{"compound": "Zn3Al2S6", "space_group": "C2", "method": "r2SCAN meta-GGA", "shear modulus G [GPa]": 33, "modulus of elasticity [GPa]": 83}
{"compound": "KYZnTe3 (041)", "space_group": "No. 63", "method": "r²SCAN+rVV10", "surface formation energy [J/m2]": 0.39}
{"compound": "Ti2Mo4CoAl (11-23)", "space_group": "No. 166", "method": "r2SCAN meta-GGA", "surface formation energy [J/m2]": 2.71}
{"compound": "Li59RhNb12O60", "space_group": "P2/m", "method": "r2SCAN meta-GGA", "volume [Å3/atom]": 9.7}
{"compound": "HfNi3", "space_group": "No. 221", "method": "r2SCAN meta-GGA", "volume [Å3/atom]": 12.6}
{"compound": "chromium silicon telluride", "space_group": "No. 148", "method": "r²SCAN+rVV10", "max. atomic moment [μ_B]": 3.20, "spontaneous magnetization [T]": 0.25, "energy by which FM order is favored over the best competing order [meV per magnetic atom]": 1, "measured": "ordered moment 2.8 μB (rhombohedral van der Waals layered, single crystal, for Cr, 2 K, isothermal magnetization), saturation moment per atom 0.572 μB (single crystal, 2 K, SQUID magnetometry)"}
{"compound": "MnMoTeO6", "space_group": "P21212", "method": "r²SCAN+U+rVV10", "calculated smallest direct gap [eV]": 2.47, "calculated band gap in the presence of spin-orbit coupling [eV]": 2.36}
{"compound": "half-Heusler ThPtSn (110)", "method": "r2SCAN meta-GGA", "surface formation energy [J/m2]": 1.41}
{"compound": "platinum(II) iodide", "space_group": "No. 229", "system": "non-spin-polarized", "method": "r²SCAN+rVV10", "formation energy [eV/atom]": -0.05, "measured": "PtI2 (phase not stated): formation enthalpy -17.15 kJ/mol, or -0.05926 eV/atom (298 K)"}
{"compound": "tungsten tetrafluoride", "space_group": "No. 71", "method": "r2SCAN meta-GGA", "ε∞ (r2SCAN)": 3.01}
{"compound": "HfPd3 (10-10)", "space_group": "No. 194", "method": "r2SCAN meta-GGA", "workfunction [eV]": 4.81}
{"compound": "InTeI (111)", "space_group": "No. 14", "method": "r²SCAN+rVV10", "surface formation energy [J/m2]": 0.23}
{"compound": "SrNdSbS4", "space_group": "Pnma", "method": "HSE06 hybrid DFT", "remark": "4f levels left out", "calculated electronic band gap [eV]": 1.99}
{"compound": "baddeleyite-type tantalum oxynitride", "method": "HSE06 hybrid DFT", "formation energy [eV/atom]": -2.03}
{"compound": "CsLaTe4", "space_group": "No. 125", "method": "r²SCAN+rVV10", "calculated density [g/cm3]": 5.51, "energy above the lowest-energy combination of other phases [meV atom⁻¹]": -4, "cohesive energy per atom [eV/atom]": 3.70}
{"compound": "Ba6Sn5O16", "space_group": "No. 139", "method": "r2SCAN meta-GGA", "calculated electronic band gap [eV]": 1.86}
{"compound": "Cu2Al2Te3Se", "space_group": "C2", "method": "r2SCAN meta-GGA", "ε∞ (r2SCAN)": 8.12}
{"compound": "cesium tin chloride", "space_group": "No. 33", "method": "r²SCAN+rVV10", "volume [Å3/atom]": 33.5, "measured": "CsSnCl3 (Pm-3m): volume 33.35 Å³/atom (diffraction)"}
{"compound": "Sc7Ti22TaW3N33", "space_group": "No. 8", "method": "r2SCAN meta-GGA", "shear modulus G [GPa]": 182, "modulus of elasticity [GPa]": 448}
{"compound": "Cu2CdSiO4", "space_group": "No. 121", "method": "r2SCAN meta-GGA", "net magnetic moment μ [Bohr magnetons per atom]": 0.00}
{"compound": "Na7TlCl8", "space_group": "No. 166", "method": "r²SCAN+rVV10", "formation energy [eV/atom]": -2.02}
{"compound": "Pd7Tl", "space_group": "No. 123", "method": "r2SCAN meta-GGA", "volume [Å3/atom]": 15.7}
{"compound": "LiBi3O3SICl (10-1)", "space_group": "No. 11", "method": "r²SCAN+rVV10", "remark": "perhaps lowered by a distortion", "surface formation energy [J/m2]": 0.56}
{"compound": "YRuSi2 (061)", "space_group": "No. 63", "method": "r2SCAN meta-GGA", "workfunction [eV]": 4.11}
{"compound": "Ag2CdSiO4", "space_group": "Pmn21", "method": "r²SCAN+rVV10", "formation energy [eV/atom]": -1.51}
{"compound": "NiP2", "space_group": "Pbca", "method": "r2SCAN meta-GGA", "formation energy [eV/atom]": -0.44, "measured": "NiP2 (C2/c): formation enthalpy -129.3 kJ/mol (298 K, relative to white phosphorus)"}
{"compound": "Ru7IrO16", "space_group": "No. 71", "method": "r2SCAN meta-GGA", "calculated density [g/cm3]": 7.62, "energy above the lowest-energy combination of other phases [meV atom⁻¹]": 0, "cohesive energy per atom [eV/atom]": 5.19, "DOS at the Fermi level [per eV per atom]": 0.35}
{"compound": "TlReTcO8", "space_group": "No. 2", "method": "r²SCAN+rVV10", "shear modulus G [GPa]": 11, "modulus of elasticity [GPa]": 26}
{"compound": "Y2Hf2N3", "space_group": "No. 12", "method": "r2SCAN meta-GGA", "volume [Å3/atom]": 15.1}
{"compound": "HoNb4Se8", "space_group": "No. 194", "method": "r²SCAN+rVV10", "calculated density [g/cm3]": 6.56, "energy above the lowest-energy combination of other phases [meV atom⁻¹]": -6, "DOS at the Fermi level [per eV per atom]": 0.31}
{"compound": "α-tin monoxide", "space_group": "No. 129", "method": "derived from HSE06, and from the study of doping limits (r²SCAN+rVV10, against HSE06's band edges)", "width of the Fermi-level window between the doping limits [eV]": 1.54}
{"compound": "NbIO6", "space_group": "No. 148", "method": "HSE06 hybrid DFT", "calculated smallest direct gap [eV]": 3.48, "calculated density [g/cm3]": 5.20, "energy above the lowest-energy combination of other phases [meV atom⁻¹]": 64}